DFT results

[MEAM (force field)] rocksalt NbC (space group #225), +2.25% [111] uniaxial strain, lateral dimensions fixed: lowest optical phonon at the zone centre (negative if imaginary) = 507.1 cm⁻¹
[DFT (PBEsol)] Mg5Zn (space group R32): resistivity from phonons at 300 K (in the basal plane) = 7.966 μΩ cm, resistivity from phonons at 300 K (along c) = 5.989 μΩ cm, electron-phonon coupling constant λ = 0.307, electrons' mean free path at 300 K = 16.90 nm
[DFT (PBEsol)] full-Heusler AlFe2Ta (space group #225), (110)-plane biaxial strain: +2.4%: lowest optical phonon at the zone centre (negative if imaginary) = 195.2 cm⁻¹
[MACE-MPA-0 (machine-learned potential)] galena (PbS) (space group #225), under uniaxial strain of -0.5% in the [110] direction (remark: without LO-TO splitting): highest zone-center phonon frequency = 34 cm⁻¹ [experiment: unstrained PbS (Fm-3m): highest zone-centre phonon = 65 cm⁻¹ (at 300 K)]
[hybrid DFT (HSE06)] tetragonal Ru2GaV (space group #123): volume = 13.2 Å³ per atom
[DD-r²SCANH] orthorhombic Ca2BaO3 (space group #71): calculated smallest direct gap = 5.207 eV
[hybrid DFT (HSE06)] rhombohedral SnCdPb3S5 (space group #160): volume = 24.8 Å³ per atom
[DFT (PBEsol)] trigonal Sn2Zn2LaBa (space group #164), in the BaSrZn2Sn2 lattice: mean distance to the nearest neighbour = 2.940 Å, mean distance from the La site to its 12 nearest neighbours = 3.339 Å
[SevenNet-0+D3(BJ) (machine-learned potential)] rhombohedral Zn3Be2Se4Te (space group #160), (11-20)-plane biaxial strain: -1%: lowest optical phonon at the zone centre (negative if imaginary) = 35.62 cm⁻¹
[optB88-vdW] PdSe2 (space group P21/c), +2% biaxial strain in the (001) plane, other dimensions held: lowest optical phonon at the zone centre (negative if imaginary) = 59.68 cm⁻¹
[hybrid DFT (HSE06)] Ca2HgNP (space group P4/mmm) (remark: without LO-TO splitting): highest zone-center phonon frequency = 587 cm⁻¹
[SCAN+rVV10] cubic AgSc5Se8 (space group #216): formation energy = -1.69 eV per atom